Computed values

With PBEsol, we obtain for CuPt-ordered InAs0.5Sb0.5 a lattice parameter a of 4.458 Å, a unit-cell edge length c of 21.87 Å, a theoretical density of 5.642 g cm⁻³, a mean distance to the closest neighbouring atom of 2.685 Å and a shortest nearest-neighbor distance of 2.635 Å.
Calculations on rock-salt indium phosphide (Fm-3m, no. 225) with r2SCAN yield a lattice parameter a of 5.494 Å.
With PBE+D3(BJ), we obtain for Janus SnSSe a lattice parameter a of 3.754 Å, a unit-cell edge length c of 5.907 Å, a theoretical density of 5.291 g cm⁻³, a mean distance to the closest neighbouring atom of 2.643 Å and a mean interlayer spacing ⟨d⟩ of 5.907 Å.
With PBEsol, we obtain for a Ga dopant on a Pb site (GaPb) in intermetallic Ta6SnPb (Pm-3, no. 200) (on 1 of 4 sublattice sites) a lattice parameter a of 5.267 Å, an average of the 12 shortest interatomic distances from the doping site of 2.863 Å and a relative change in volume per atom of -1.042 %.
With PBEsol, we obtain for MoSi4C5 (P3m1, no. 156) a lattice parameter a of 3.087 Å and a unit-cell edge length c of 13.09 Å.
Calculations on intermetallic HgIn (R-3m, no. 166) (+2.4% biaxial strain in the (0001) plane) with PBEsol yield a lattice parameter a of 3.683 Å and a unit-cell edge length c of 12.82 Å. Experiment gives unstrained HgIn (R-3m) a = 3.576, c = 13.068 Å (diffraction).
With PBE, we obtain for a Co dopant on a Pd site (CoPd) in PdSbTe (P2_13, no. 198) (on 1 of 8 sublattice sites) a lattice parameter a of 6.592 Å, an average of the 6 shortest interatomic distances from the doping site of 2.605 Å and a relative change in volume per atom of -2.068 %.
Calculations on ordered Hf0.5Zr0.5O2 (Pc, no. 7) with PBEsol yield a lattice parameter a of 5.027 Å, a unit-cell edge length b of 5.230 Å and a unit-cell edge length c of 5.048 Å.
With PBE, we obtain for a Fe dopant on a Co site (FeCo) in D019 MoCo3 (on 1 of 18 sublattice sites) a lattice parameter a of 5.102 Å, a unit-cell edge length c of 4.085 Å, an average of the 12 shortest interatomic distances from the doping site of 2.528 Å and a relative change in volume per atom of 0.046 %.
With PBEsol, we obtain for a sheet of BiInS3 a lattice parameter a of 3.888 Å and a z_max − z_min of the atomic positions of 6.267 Å.
With PBEsol, we obtain for Sb substituting for Te in trigonal Te (P3121) (3.7% Sb) a lattice parameter a of 4.342 Å, a unit-cell edge length c of 5.862 Å, an average of the 2 shortest interatomic distances from the doping site of 2.916 Å and a relative change in volume per atom of -0.375 %.
Calculations on SnSi2Ge3 (Cm) with PBEsol yield a lattice parameter a of 7.023 Å, a unit-cell edge length b of 12.14 Å and a unit-cell edge length c of 4.044 Å.
Calculations on SnGeSeTe (R3m) with PBEsol yield a lattice parameter a of 4.175 Å, a unit-cell edge length c of 20.85 Å, a theoretical density of 6.299 g cm⁻³, a mean distance to the closest neighbouring atom of 2.849 Å and a shortest nearest-neighbor distance of 2.848 Å.
Calculations on a P dopant on a Se site (PSe) (3-fold site) in As5SbSe2Te7 (P3m1, no. 156) (on 1 of 6 sublattice sites) with PBEsol yield a lattice parameter a of 4.009 Å, a unit-cell edge length c of 28.30 Å, an average of the 3 shortest interatomic distances from the doping site of 2.497 Å and a relative change in volume per atom of -1.411 %.
Calculations on a Ti dopant on a Mn site (TiMn) (site 1 of 2) in intermetallic Mn3Co3Sn2 (Amm2, no. 38) (Ti doping level: 8.33%) with PBE yield a lattice parameter a of 4.345 Å, a unit-cell edge length b of 5.596 Å, a unit-cell edge length c of 9.227 Å, an average of the 12 shortest interatomic distances from the doping site of 2.744 Å and a relative change in volume per atom of 1.334 %.
With PBE+D3(BJ), we obtain for AgSbI4 (P3m1) a lattice parameter a of 4.330 Å and a unit-cell edge length c of 12.38 Å.